Simulation summary

r²SCAN gives HfIrCu (space group Cmcm) (ε$_{biax}$ = -0.75% in the (010) plane) a density of states within about 0.2 eV of the Fermi level of 0.532 states/eV per atom, an energy relative to the unstrained cell of 1.568 meV/atom and a mean in-plane stress, positive in tension of -2.164 GPa. LDA predicts that SnGe (space group I2$_1$2$_1$2$_1$) has a volume of 27 Å³ per atom. r²SCAN gives HgPb$_3$S$_4$ (space group P$\bar{4}$3m) a density of 5.938 g/cm³, a mean distance to the nearest neighbour of 2.693 Å, a lattice constant a of 6.429 Å, a mean distance from Hg to its 4 nearest neighbours of 2.598 Å and a mean distance from Pb to its 4 nearest neighbours of 2.851 Å. LDA gives NiAg$_2$Sn$_2$ (space group P$\bar{6}$m2) (remark: doubtful: it includes the strain energy of another functional's geometry) a formation energy of -0.1 eV per atom. PET-OMAD-S (machine-learned potential) gives TiTe4 (space group P4/mcc) a shear modulus (Hill average) of 24.13 GPa, a Young's modulus (Hill average) of 58.88 GPa, an elastic constant C11 of 90.03 GPa, an elastic constant C12 of 10.39 GPa, an elastic constant C13 of 11.10 GPa and an elastic constant C33 of 71.71 GPa. PBEsol gives LaPtIn$_3$ (space group I4mm) (ε$_{biax}$ = -2% in the (001) plane) a volume of 24 Å³ per atom. r2SCAN+D3(BJ)-ATM+SOC gives zircon lutetium orthovanadate (+2.4% strain applied along the [001] axis) a volume of 13 Å³ per atom. Experimentally, unstrained LuVO4 (I41/amd) has a volume of 12.80 Å³/atom (298 K, diffraction). PBEsol gives KLuTe2 (space group R-3m) (remark: without LO-TO splitting) a highest zone-center phonon frequency of 147 cm⁻¹. SevenNet-0 (machine-learned potential) predicts that NaLi$_3$Sr$_2$O$_4$ (space group Cm) has a shear modulus (Hill average) of 39.97 GPa, a Young's modulus (Hill average) of 99.44 GPa, a highest zone-centre vibration of the computed cell of 517.3 cm⁻¹, an energy of mixing from Na2SrO2 and Li2SrO2 in the P-3m1 structure of 18.46 meV/atom, a Poisson's ratio (Hill average) of 0.244 and a longitudinal speed of sound in a polycrystal of 5.775 km/s. HSE06 predicts that Nb$_2$V$_3$Al (space group R$\bar{3}$m) has a calculated band gap of 0.0 eV. GFN1-xTB (tight binding) predicts that WZ aluminum arsenide has a volume of 22 Å³ per atom. Experimentally, AlAs (F-43m) has a volume of 22.67 Å³/atom (diffraction). LAK predicts that HfZr$_4$Au (space group P4/mmm) has a density of states within about 0.2 eV of the Fermi level of 0.991 states/eV per atom. HSE06 predicts that inverse spinel cadmium stannate (space group Imma) (remark: doubtful: it includes the strain energy of another functional's geometry) has a formation energy of -1.4 eV per atom. HSE06 predicts that Zr$_3$PtCu$_2$Zn$_3$ (space group P$\bar{6}$2m) has a density of states within about 0.2 eV of the Fermi level of 0.690 states/eV per atom. vdW-DF3-opt1 predicts that V3In (space group Pm-3n) has a density of states within about 0.2 eV of the Fermi level of 1.938 states/eV per atom. PBEsol+DMFT gives Ta$_2$Nb$_2$S$_7$Se (space group P3m1) a largest lasting moment of a d shell in the paramagnet of 0.186 μB, a largest instantaneous moment of a d shell of 1.679 μB and a mass enhancement of the quasiparticles of 1.077. PBEsol gives AgGa$_4$AlS$_8$ (space group P$\bar{4}$2m) (remark: doubtful) a hole mass (harmonic mean over directions) of 1.055 m_e. HSE06 predicts that Cu2InAuSn2 (space group P-4m2) has a volume of 20 Å³ per atom. HSE12 predicts that VWIrPt (space group Pmmm) has a volume of 14 Å³ per atom. HSE06 predicts that CdIn2SnN4 (space group I-42m) (on the lattice of CdIn2GeN4) has a calculated smallest direct gap of 0.792 eV. MACE-MPA-0 (machine-learned potential) gives InAl$_3$P$_2$As$_2$ (space group Cm) a volume of 23 Å³ per atom. HSE12 gives V$_6$CuNi (space group Pm$\bar{3}$) a volume of 12 Å³ per atom. MACE-MPA-0 (machine-learned potential) predicts that Cd$_3$In$_3$P$_3$Se$_2$S (space group Cm) has a formation energy of -0.4 eV per atom. r²SCAN gives RuCu2Al4 (space group I4/mmm) a density of states within about 0.2 eV of the Fermi level of 0.445 states/eV per atom. rev-vdW-DF2 predicts that Zr2Se3Te (space group P3m1) has a lowest optical phonon at the zone centre (negative if imaginary) of 24.18 cm⁻¹. PET-MAD-S 1.6 (machine-learned potential) gives CdGaF$_6$ (space group R$\bar{3}$) an elastic constant C44 of 29.80 GPa, a Poisson's ratio (Hill average) of 0.164, a longitudinal speed of sound in a polycrystal of 3.221 km/s, a transverse speed of sound in a polycrystal of 2.042 km/s and an elastic Debye temperature of 283.5 K. MS-PBEl gives Zn$_4$SSe$_3$ (space group P3m1) a calculated smallest direct gap of 1.787 eV. HSE06+D3(BJ) predicts that white phosphorus (space group P$\bar{1}$) has a calculated smallest direct gap of 3.392 eV. As measured, it has a band gap of 1.9 eV (fibrous red phosphorus). HSE12s+SOC predicts that BaAg$_2$Pb$_2$ (space group I4/mmm) (remark: without LO-TO splitting) has a highest zone-center phonon frequency of 117 cm⁻¹. r2SCAN+SOC gives Pd$_6$Pt$_2$Ag (space group Immm) a calculated band gap of 0.0 eV. r2SCAN+rVV10 predicts that RbZnSbCl$_6$ (space group P312) has a volume of 30 Å³ per atom. LDA predicts that HfMo$_5$Ge$_2$ (space group P$\bar{4}$m2) has a volume of 15 Å³ per atom.